Simulation summary

[DFT-r2SCAN] orthorhombic AgH₂OCl in Pmma, #51: lattice parameter a = 6.174 Å, cell length b = 4.073 Å, unit cell dimension c = 5.506 Å, crystal density = 3.870 g/cm^3, average nearest-neighbour interatomic distance = 1.530 Å, shortest center-to-vertex distance in the Cl coordination polyhedron = 2.230 Å
[DFT-PBEsol] tetragonal Fe₂PtPdNi₄ in P4/mmm, #123: lattice parameter a = 3.632 Å, unit cell dimension c = 7.196 Å, crystal density = 11.33 g/cm^3, average nearest-neighbour interatomic distance = 2.556 Å
[DFT-r2SCAN] monoclinic Ir₄CuAuZn₆ in C2/m, #12, Immm-ordered: lattice parameter a = 8.357 Å, cell length b = 6.215 Å, unit cell dimension c = 6.657 Å, crystal density = 14.38 g/cm^3, average nearest-neighbour interatomic distance = 2.571 Å
[HSE06+D3] CS2 in R-3c, at 1 GPa: lattice parameter a = 11.84 Å, unit cell dimension c = 15.06 Å, crystal density = 1.660 g/cm^3, average nearest-neighbour interatomic distance = 1.540 Å, first-shell ⟨d⟩ at the S site = 1.540 Å; vs measured: CS2 (Cmce) at ambient pressure: density 1.554 g/cm³
[DFT-HSE06] corundum-type Mg4Ta2O9 in P-3c1, at 12 GPa: lattice parameter a = 5.053 Å, unit cell dimension c = 13.69 Å, crystal density = 6.616 g/cm^3, average nearest-neighbour interatomic distance = 1.932 Å, shortest center-to-vertex distance in the O coordination polyhedron = 1.883 Å, distance from oxygen to the furthest atom in its first coordination sphere = 2.136 Å; vs measured: Mg4Ta2O9 (P-3c1) at ambient pressure: a = 5.163, c = 14.035 Å (single crystal, single-crystal X-ray diffraction)
[DFT-PBEsol] LuAu3As2 in C2/m, at 2.5 GPa: lattice parameter a = 15.50 Å, cell length b = 4.244 Å, unit cell dimension c = 7.284 Å, crystal density = 13.28 g/cm^3, average nearest-neighbour interatomic distance = 2.585 Å, shortest center-to-vertex distance in the Lu coordination polyhedron = 2.805 Å
[r²SCAN+rVV10] hexagonal TaWMo₂Se₈ in P-6m2, #187: lattice parameter a = 3.347 Å, unit cell dimension c = 26.12 Å, crystal density = 7.787 g/cm^3, average nearest-neighbour interatomic distance = 2.548 Å, shortest center-to-vertex distance in the Mo coordination polyhedron = 2.538 Å, distance from molybdenum to the furthest atom in its first coordination sphere = 2.539 Å
[DFT-PBEsol] trigonal Cd₃Zn₃SSe₅ in P3m1, #156: lattice parameter a = 4.092 Å, unit cell dimension c = 20.42 Å, crystal density = 5.386 g/cm^3, average nearest-neighbour interatomic distance = 2.489 Å
[DFT-r2SCAN] tetragonal MnFeIr₂Co₂Ga₂ in P-4m2, #115: lattice parameter a = 4.175 Å, unit cell dimension c = 5.900 Å, crystal density = 12.15 g/cm^3, average nearest-neighbour interatomic distance = 2.547 Å
[r²SCAN+D3(BJ)] triclinic C₉H₅N in P-1, #2, at p = 1 GPa: lattice parameter a = 3.630 Å, cell length b = 8.555 Å, unit cell dimension c = 10.08 Å, crystal density = 1.407 g/cm^3, average nearest-neighbour interatomic distance = 1.147 Å, shortest center-to-vertex distance in the H coordination polyhedron = 1.080 Å
[rev-vdW-DF2] trigonal Ti₂Pt₂Se₅Te₃ in P3m1, #156: lattice parameter a = 3.788 Å, unit cell dimension c = 22.52 Å, crystal density = 7.495 g/cm^3, average nearest-neighbour interatomic distance = 2.610 Å
[DFT-r2SCAN] tetragonal In₂AsSb in P4/nmm, #129, input structure in space group P4/nmm: lattice parameter a = 5.743 Å, unit cell dimension c = 6.527 Å, crystal density = 6.577 g/cm^3, average nearest-neighbour interatomic distance = 2.802 Å, minimum In–neighbor distance d_min = 2.890 Å
[DFT-r2SCAN] tetragonal Pb₃SnSe₂Te₂ in P4/mmm, #123, +1.5% axial strain in the [110] direction: lattice parameter a = 4.494 Å, unit cell dimension c = 12.70 Å, crystal density = 7.468 g/cm^3, average nearest-neighbour interatomic distance = 3.140 Å, shortest center-to-vertex distance in the Te coordination polyhedron = 3.152 Å, distance from tellurium to the furthest atom in its first coordination sphere = 3.203 Å
[DFT-r2SCAN] cubic LiZrCoSi in F-43m, #216: lattice parameter a = 5.941 Å, crystal density = 5.866 g/cm^3, average nearest-neighbour interatomic distance = 2.572 Å
[rVV10] monoclinic C₁₆H₈F₂N₂O₂ in P2₁/c, #14: lattice parameter a = 8.071 Å, cell length b = 6.113 Å, unit cell dimension c = 12.14 Å, crystal density = 1.692 g/cm^3, average nearest-neighbour interatomic distance = 1.200 Å, ∠(a, c) of the conventional cell = 102.2 degrees; vs measured: a = 8.249, b = 6.028, c = 12.284 Å (single crystal, 100 K, single-crystal X-ray diffraction, on the paper's own axes)
[r²SCAN+rVV10] ZrNbSe4 in P2/m, +3% uniaxial strain along [001]: lattice parameter a = 6.174 Å, cell length b = 3.606 Å, unit cell dimension c = 6.499 Å, crystal density = 5.739 g/cm^3, average nearest-neighbour interatomic distance = 2.636 Å, shortest center-to-vertex distance in the Zr coordination polyhedron = 2.681 Å
[DFT-r2SCAN] hexagonal CaAuAs in P-6m2, #187, +1.2% axial strain in the [1-100] direction: lattice parameter a = 4.393 Å, unit cell dimension c = 4.144 Å, crystal density = 7.550 g/cm^3, average nearest-neighbour interatomic distance = 2.764 Å, shortest center-to-vertex distance in the Au coordination polyhedron = 2.522 Å, distance from gold to the furthest atom in its first coordination sphere = 2.526 Å
[r²SCAN+D3(BJ)] monoclinic Pt₄S₅Te₃ in Pm, #6: lattice parameter a = 6.448 Å, cell length b = 3.740 Å, unit cell dimension c = 10.36 Å, crystal density = 8.798 g/cm^3, average nearest-neighbour interatomic distance = 2.466 Å, ∠(a, c) of the conventional cell = 91.48 degrees
[DFT-r2SCAN] orthorhombic HgPb₃Se₂Te₂ in Cmmm, #65, ε_biax = -1.2% in the (010) plane: lattice parameter a = 8.630 Å, cell length b = 13.08 Å, unit cell dimension c = 4.301 Å, crystal density = 8.449 g/cm^3, average nearest-neighbour interatomic distance = 3.007 Å, shortest center-to-vertex distance in the Te coordination polyhedron = 2.924 Å
[DFT-r2SCAN] tetragonal Ti₃AuIn₂ in P4/mmm, #123: lattice parameter a = 2.979 Å, unit cell dimension c = 12.33 Å, crystal density = 8.652 g/cm^3, average nearest-neighbour interatomic distance = 2.906 Å, shortest center-to-vertex distance in the In coordination polyhedron = 2.979 Å, distance from indium to the furthest atom in its first coordination sphere = 3.000 Å
[DFT-HSE06] InGa4PAs4 in R3m, at 6 GPa: lattice parameter a = 3.946 Å, unit cell dimension c = 48.63 Å, crystal density = 5.502 g/cm^3, average nearest-neighbour interatomic distance = 2.394 Å, shortest center-to-vertex distance in the Ga coordination polyhedron = 2.322 Å, distance from gallium to the furthest atom in its first coordination sphere = 2.413 Å
[HSE06+D3] triclinic C₁₀H₁₆N₂O₂ in P-1, #2, at p = 1 GPa: lattice parameter a = 5.389 Å, cell length b = 6.635 Å, unit cell dimension c = 7.000 Å, crystal density = 1.426 g/cm^3, average nearest-neighbour interatomic distance = 1.087 Å; vs measured: C10H16N2O2 (P-1): a = 5.706, b = 6.76, c = 7.077 Å (single crystal, 150 K, single-crystal X-ray diffraction, on the paper's own axes)
[DFT-HSE06] monoclinic Sr₂MnWO₆ in P2₁/c, #14, ε_biax = +2.4% in the (100) plane (remark: not the ground state): lattice parameter a = 5.639 Å, cell length b = 5.828 Å, unit cell dimension c = 10.04 Å, crystal density = 6.367 g/cm^3, average nearest-neighbour interatomic distance = 2.069 Å, shortest center-to-vertex distance in the W coordination polyhedron = 1.920 Å; vs measured: Sr2MnWO6 (P21/c): a = 5.68, b = 5.672 Å (295 K, neutron powder diffraction, on the paper's own axes); unstrained Sr2MnWO6 (cubic, (NH4)3FeF6 type, Fm-3m): density 6.59 g/cm³ (calculated from lattice constant)
[DFT-r2SCAN] BaMgAg2Al in F222, I-4m2 order: lattice parameter a = 6.387 Å, cell length b = 6.424 Å, unit cell dimension c = 12.19 Å, crystal density = 5.371 g/cm^3, average nearest-neighbour interatomic distance = 2.899 Å
[DFT-HSE06] orthorhombic PbTi₂SnO₆ in Amm2, #38, -1.5% axial strain in the [100] direction: lattice parameter a = 3.741 Å, cell length b = 7.607 Å, unit cell dimension c = 9.557 Å, crystal density = 6.320 g/cm^3, average nearest-neighbour interatomic distance = 1.956 Å, shortest center-to-vertex distance in the Pb coordination polyhedron = 2.539 Å
[DFT-PBEsol] cubic NpRu₂ in Fd-3m, #227: lattice parameter a = 7.351 Å, crystal density = 14.69 g/cm^3, average nearest-neighbour interatomic distance = 2.749 Å; vs measured: a = 7.446 Å
[DFT-r2SCAN] MoGe2 in P6222: lattice parameter a = 4.806 Å, unit cell dimension c = 6.765 Å, crystal density = 8.882 g/cm^3, average nearest-neighbour interatomic distance = 2.647 Å, shortest center-to-vertex distance in the Mo coordination polyhedron = 2.648 Å, distance from molybdenum to the furthest atom in its first coordination sphere = 2.776 Å; vs measured: MoGe2 (β, MoSi2 type, I4/mmm): density 8.91 g/cm³ (X-ray)
[DFT-r2SCAN] monoclinic Ba₄Sn₂Bi₅ in P2/m, #10: lattice parameter a = 8.274 Å, cell length b = 5.159 Å, unit cell dimension c = 9.914 Å, crystal density = 7.219 g/cm^3, average nearest-neighbour interatomic distance = 3.262 Å, ∠(a, c) of the conventional cell = 95.42 degrees
[r²SCAN+D3(BJ)] monoclinic I₂Br in C2, #5, -1% axial strain in the [100] direction: lattice parameter a = 6.949 Å, cell length b = 5.566 Å, unit cell dimension c = 12.80 Å, crystal density = 4.585 g/cm^3, average nearest-neighbour interatomic distance = 2.758 Å, shortest center-to-vertex distance in the I coordination polyhedron = 2.714 Å
[DFT-r2SCAN] L12 Pd3Sn in Pm-3m: lattice parameter a = 4.002 Å, crystal density = 11.35 g/cm^3, average nearest-neighbour interatomic distance = 2.830 Å, shortest center-to-vertex distance in the Sn coordination polyhedron = 2.830 Å, distance from tin to the furthest atom in its first coordination sphere = 2.830 Å; vs measured: a = 3.97 Å (cubic (fcc))
[DFT-HSE06] monoclinic Ba₂SnTe₃ in C2/c, #15, at p = 3 GPa: lattice parameter a = 14.95 Å, cell length b = 6.731 Å, unit cell dimension c = 9.395 Å, crystal density = 5.745 g/cm^3, average nearest-neighbour interatomic distance = 3.188 Å, shortest center-to-vertex distance in the Sn coordination polyhedron = 2.981 Å
[DFT-r2SCAN] triclinic Lu₃CuO₆ in P-1, #2, +1.5% axial strain in the [010] direction: lattice parameter a = 3.454 Å, cell length b = 5.411 Å, unit cell dimension c = 6.780 Å, crystal density = 9.184 g/cm^3, average nearest-neighbour interatomic distance = 2.027 Å, shortest center-to-vertex distance in the Cu coordination polyhedron = 1.845 Å